Simulation summary

HfVSi in P4/nmm, (100) surface, 5.4 Å film
functional: DFT (PBEsol)
surface energy per unit area: 2.81 J/m^2

AuCuIn2O4 in No. 12, (010) facet, 8.3 Å film
functional: DFT (PBEsol)
mean distance to the closest neighbouring atom: 1.974 Å
film thickness measured between the outermost atomic centers: 6.720 Å
shortest nearest-neighbor distance: 1.840 Å

CdHg5S5Se in No. 156, Br-for-S substitution (site 3 of 5), 1 in 15
functional: DFT (PBE)
remark: doubtful: it includes the strain energy of another functional's geometry
substitution energy E_sub: -0.14 eV

Cd2Mg6Hg2S8TeSe in No. 6
functional: DFT (PBEsol)
volume: 24.8 Å3/atom

NbMoSe2Te2 in No. 187, Sb-for-Nb substitution, 1 in 4
functional: r2SCAN+rVV10
substitution energy E_sub: 3.52 eV

ordered ZnTe0.5Se0.5 in No. 26
functional: HSE06@PBE
calculated VBM–CBM gap: 2.02 eV
expt.: ZnTe0.5Se0.5 (alloy, F-43m): band gap 2.3 eV

BiSb3Se3Te3 in Cm, sheet, 2 layers
functional: vdW-DF
remark: doubtful
IP: 5.34 eV

HfZrTi2N4 in No. 166, (11-20) facet, 6.3 Å film
functional: DFT (PBEsol)
electron work function: 3.14 eV

AgCuAl3 in P3m1, (11-20) surface, 4.2 Å film
functional: r2SCAN meta-GGA
surface energy per unit area: 0.93 J/m^2

K4ZnAs2 in No. 166, neutral missing K atom (9-fold site), 28-atom cell
functional: DFT (PBE)
average outward breathing displacement of the defect's nearest neighbours: -0.069 Å
largest displacement of a host atom: 0.367 Å

NaI in Fm-3m, (110) surface, 6.8 Å film
functional: DFT (PBE)
calculated minimum vertical band gap: 2.951 eV
expt.: bulk NaI (Fm-3m): band gap 5.9 eV (at an uncertain temperature)

GeSb2Se4 in No. 160, 2D sheet, 1 layer
functional: HSE03
remark: doubtful
IP: 4.95 eV

fluorite-type PtAl2 in No. 225
functional: MACE-MPA-0 (machine-learned potential)
highest phonon frequency at q = 0 for the cell used in the calculation: 295.8 1/cm

HfSn2S5Se in No. 8
functional: PBE+D3(BJ)
heat of formation: -0.83 eV atom⁻¹

HfS3 in No. 11, 2D sheet, 1 layer
functional: DFT-LDA
IP: 6.06 eV

L12 Pd3Au
functional: DFT (PBEsol)
volume: 15.1 Å3/atom

AgCoAl in No. 107
functional: MACE-MPA-0 (machine-learned potential)
volume: 14.1 Å3/atom

AlMo in Cmmm
functional: DFT (PBE)
near-Fermi-level density of states (DOS, window half-width ≈ 0.2 eV): 0.583 states/eV per atom
average vF: 6.561 10⁵ m/s

Hf2TiSnO8 in Immm, neutral O vacancy (next to 2 Hf and 1 Sn), 24-atom cell
functional: HSE06 hybrid DFT
calculated widest gap in the density of states around EF: 2.183 eV
calculated highest occupied to lowest unoccupied eigenvalue gap: 2.183 eV

Ge7Si in R3m, As substituting for Ge (site 3 of 7), 1 in 28
functional: GFN1-xTB (tight binding)
calculated highest occupied to lowest unoccupied eigenvalue gap: 0.000 eV

Cs2SnBr2I4 in No. 139, (101) facet, 13.6 Å film
functional: HSE06@PBE
calculated minimum vertical band gap: 1.404 eV
expt.: Cs2SnBr2I4 (alloy, Fm-3m): band gap 1.4 eV (film, from diffuse reflectance spectra)

Cs in No. 194, substitutional Ba atom, 1 in 36
functional: DFT (PBE)
substitution energy E_sub: 0.61 eV

Ag5HgSn2 in No. 6, Pb-for-Ag substitution (site 5 of 5), 20% Pb
functional: BLYP
remark: doubtful: it relaxed to a cell whose proportions differ from the given one's by over 8%
near-Fermi-level density of states (DOS, window half-width ≈ 0.4 eV): 0.435 states/eV per atom

CuAgGa2Se4 in No. 82
functional: DFT (PBE)
energy of mixing ΔE_mix (reference states: AgGaSe2 and CuGaSe2, both in space group I-42d): 8.382 meV/atom
highest phonon frequency at q = 0 for the cell used in the calculation: 240.3 1/cm